[DFT (PBEsol)] PdPt7Ge2 (space group Cm) (remark: without LO-TO splitting): top zone-centre optical mode = 266 cm^-1
[r2SCAN meta-GGA] Mg2NiN2 (space group C2/m), ε_biax = -1.5% in the (001) plane: lowest ω_opt(Γ) (< 0 if imaginary) = 144.5 cm^-1
[DFT (PBEsol)] Na3Ba2CaP2Sb (space group Amm2) (remark: doubtful): static dielectric constant κ = 24.7
[mBEEF] Ag2Al2Se2TeS (space group P1), pressurized to 4 GPa: calculated lowest direct band-gap energy E_dir = 2.148 eV
[r2SCAN+D3(BJ)] HfZrTiS6 (space group R3): atomic volume = 21.4 Å^3/atom
[OFR2] ordered In0.25Ga0.75As (space group P-4m2): calculated lowest direct band-gap energy E_dir = 0.385 eV [measured: In0.25Ga0.75As (alloy, F-43m): band gap 1.18 eV (film, strained on GaAs, optical measurement)]
[GFN1-xTB (tight binding)] PbSi7 (space group Cm): atomic volume = 24.0 Å^3/atom
[r2SCAN meta-GGA] SrCaGe2Se4 (space group P2/m), ε_biax = -2.4% in the (001) plane: lowest ω_opt(Γ) (< 0 if imaginary) = -25.04 cm^-1, average electronic part of the relative permittivity = 9.353, polarization-averaged long-wavelength refractive index = 3.058
[HSE06 hybrid DFT] Mn3ZnC (space group Pm-3m), ε_biax = -1.2% in the (110) plane (remark: without LO-TO splitting): top zone-centre optical mode = 661 cm^-1
[HSE06 hybrid DFT] ordered Mg0.5Zn0.5O (space group I-42d): theoretical density = 4.254 g/cm^3, mean nearest-neighbour (NN) spacing = 1.971 Å, lattice parameter a = 4.551 Å, c = 9.172 Å, mean separation ⟨d⟩ between zinc and its 4 closest neighbors = 1.985 Å
[r2SCAN meta-GGA] MgRuPdIn (space group F-43m), ε_biax = -1.6% in the (111) plane: lowest ω_opt(Γ) (< 0 if imaginary) = 158.8 cm^-1
[DFT (PBEsol)] Cu2CdHfSe2Te2 (space group Fmm2): lowest ω_opt(Γ) (< 0 if imaginary) = 34.48 cm^-1
[WC] Nb2VRh (space group P4/mmm), +4.5% biaxial strain in the (001) plane: calculated VBM–CBM gap = 0.00 eV
[GW (G0W0@PBE)] rhombohedral BTO, pressurized to 4 GPa: calculated VBM–CBM gap = 3.56 eV [measured: BaTiO3 (tetragonal, P4mm) at ambient pressure: band gap 3.3 eV]
[HSE06 hybrid DFT] YPt4In (space group F-43m): average DOS within approximately ±0.2 eV of the Fermi level = 0.469 states/eV per atom, modulus of rigidity (Hill average) = 62.21 GPa, aggregate Young's modulus Y (VRH) = 167.2 GPa, elastic stiffness coefficient c11 = 234.0 GPa, elastic stiffness coefficient c12 = 150.9 GPa, elastic stiffness coefficient c44 = 81.54 GPa
[HSE06 hybrid DFT] CdZn3Te2Se2 (space group Amm2): calculated VBM–CBM gap = 1.53 eV
[TM] Cu2AgVTe4 (space group P-42m): electron band mass = 2.38 m_e
[HSE06+D3] ordered HfS1.5Se0.5 (space group Pm): shortest Hf nearest-neighbour distance = 2.526 Å, first-shell Hf bond distance (max.) = 2.658 Å
[HSE06 hybrid DFT] MgZn7S6Se2 (space group P3m1): calculated VBM–CBM gap = 2.74 eV
[r2SCAN+rVV10] Nb2Co (space group I4/mcm), +3% biaxial strain in the (110) plane: atomic volume = 15.6 Å^3/atom
[DFT (PBEsol)] NiInGe (space group F-43m): atomic volume = 17.2 Å^3/atom
[WC] Na3TeF (space group Pm-3m), ε_biax = -0.8% in the (001) plane: elastic strain energy = 0.549 meV atom⁻¹, mean in-plane stress (negative in compression) = -0.537 GPa
[r2SCAN+rVV10] chalcostibite CuSbS2 (space group Pnma): atomic volume = 20.5 Å^3/atom [measured: volume 20.70 Å³/atom (diffraction)]
[DFT (PBEsol)] Ag2GeS3 (space group Cc): modulus of rigidity (Hill average) = 16.64 GPa, aggregate Young's modulus Y (VRH) = 45.81 GPa, Poisson's ratio from the Hill-averaged bulk and shear moduli = 0.377, aggregate compressional wave velocity VP = 4.124 km s⁻¹, vt (polycrystal) = 1.834 km s⁻¹